Computed values

- tetragonal FeCuBaYO5 (P4mm): CHGNet 0.3.0 (machine-learned potential) volume per atom 14 Å³/atom
- orthorhombic Ca4PSbO (Cmcm), ordered Amm2 structure with 78% unlike-atom pairs: DFT (PBEsol) D_calc 3.370 g/cc, mean nearest-neighbour distance 2.596 Å, unit-cell edge length a 6.417 Å, cell length b 15.66 Å, c lattice constant 6.455 Å
- Hf2TiO6 (Immm), at 4 GPa: r2SCAN0 theoretical direct band gap 4.359 eV
- Er3Ni7B2 (P63/mmc): DFT (PBE) volume per atom 13 Å³/atom [experiment: volume 13.11 Å³/atom (diffraction)]
- tetragonal NbTaLi2O6 (P4/m): DFT (PBEsol) ΔHf -2.6 eV atom⁻¹
- W3MoS3Se5 (P3m1), -1.2% biaxial strain in the (0001) plane: CHGNet 0.3.0+D3(BJ) (machine-learned potential) volume per atom 19 Å³/atom
- Heusler ZnNi2Ge: DFT (PBEsol) volume per atom 12 Å³/atom
- tetragonal VTaSe5 (I4mm), P = 2 GPa: r2SCAN meta-GGA density of states N(E) averaged over approximately EF ± 0.2 eV 0.606 states/eV per atom
- GeSi2N4 (Pm), at 20 GPa: DFT (PBE) volume per atom 10 Å³/atom
- ScBiFe2O6 (P4/mmm): r2SCAN meta-GGA (remark: doubtful: it includes the strain energy of another functional's geometry) ΔHf -1.6 eV atom⁻¹
- hexagonal Ni6ScAsP3 (P-6m2): DFT (PBE) D_calc 6.783 g/cc, mean nearest-neighbour distance 2.325 Å, unit-cell edge length a 6.706 Å, c lattice constant 3.551 Å, first-shell ⟨d⟩ at the Ni site 2.491 Å
- orthorhombic Cd2MgSTe2 (Imm2), under biaxial strain of +2% in the (100) plane: HSE06@PBE theoretical electronic band gap 1.3 eV
- K2SeBr6 (Fm-3m): DFT-LDA unit-cell edge length a 10.09 Å, D_calc 4.112 g/cc, mean nearest-neighbour distance 2.773 Å, shortest center-to-vertex distance in the Se coordination polyhedron 2.545 Å, longest Se–neighbour distance in the first coordination sphere 2.545 Å [experiment: a = 10.36 Å (K2PtCl6 type)]
- BaSr2MnF10 (Cmcm): r2SCAN meta-GGA largest single-site spin moment (m_max) 2.980 μB
- trigonal Nb2Zr3HfN6 (P3m1), under biaxial strain of +1% in the (0001) plane: DFT (PBEsol) unit-cell edge length a 3.210 Å, c lattice constant 15.33 Å, D_calc 8.759 g/cc, mean nearest-neighbour distance 2.241 Å, shortest center-to-vertex distance in the Hf coordination polyhedron 2.240 Å, longest Hf–neighbour distance in the first coordination sphere 2.241 Å
- monoclinic In4Te2SeS (Cm): DFT (PBE) unit-cell edge length a 11.89 Å, cell length b 6.976 Å, c lattice constant 8.352 Å, D_calc 5.512 g/cc, mean nearest-neighbour distance 2.818 Å, lattice angle β of the conventional cell 134.1 deg
- monoclinic Hf3Ti2Zr2Si5 (C2): r2SCAN meta-GGA volume per atom 18 Å³/atom
- cubic AlCo2Mo (Fm-3m): DFT (PBE) magnetic moment 0.7 μB per atom
- hexagonal SiO2 (silica) (P6222): DFT (PBE) volume per atom 14 Å³/atom [experiment: volume 13.23 Å³/atom (diffraction)]
- monoclinic Mn2ErC2 (C2/c): DFT (PBE) unit-cell edge length a 7.858 Å, cell length b 5.393 Å, c lattice constant 6.450 Å, lattice angle β of the conventional cell 123.0 deg
- orthorhombic MgSiAs2 (magnesium silicon arsenide) (Pna21): DFT (PBE) harmonic mean of the directional hole effective masses 0.274 m_0, shear modulus (VRH average) 27.68 GPa, aggregate Young's modulus Y (VRH) 71.66 GPa, ν_VRH 0.294, vL (polycrystal) 5.230 km/s
- InScN2 (P3m1): DFT-LDA theoretical electronic band gap 1.2 eV
- SnGeSe2, sheet, +3.2% uniaxial strain in its plane, at right angles to a shortest lattice vector: DFT (PBE) (remark: doubtful: the k-points may have missed a band edge, or a crossing of bands) ionisation energy 4.4 eV
- gamma-CuTi (P4/nmm), under biaxial strain of +1.5% in the (001) plane: DFT (PBEsol) unit-cell edge length a 3.128 Å, c lattice constant 5.749 Å, D_calc 6.578 g/cc, mean nearest-neighbour distance 2.586 Å, shortest center-to-vertex distance in the Ti coordination polyhedron 2.618 Å, perpendicular strain ε⊥ along the (001) normal -1.609 % [experiment: unstrained CuTi (amorphous): density 6.25 g/cm³; unstrained CuTi (γ, B11, P4/nmm): a = 3.11, c = 5.89 Å]